Computed values

| Compound | Space group | System | Functional | Volume [Å³/atom] | experiment |
|---|---|---|---|---|---|
| Ge2Sc2Te5 | P-3m1, #164 | P-3m1 atomic arrangement with 29% mixed pairs | rev-vdW-DF2 | 28.5 | - |
| SnIn6AlZr10 | P-31m, #162 | - | TPSS | 21.9 | - |
| ZrTaNbN3 | C2/c | +0.5% uniaxial strain along [001] | DFT (LDA) | 10.8 | - |
| MnNa6Te4 | P63mc, #186 | moments aligned ferromagnetically | DFT-PBEsol | 29.8 | MnNa6Te4 (P63mc): volume 31.36 Å³/atom (diffraction) |